First-principles data

* hexagonal niobium disilicide: HSE06 hybrid DFT volume 14.4 Å³ per atom [measured: volume = 14.60 Å³/atom (diffraction)]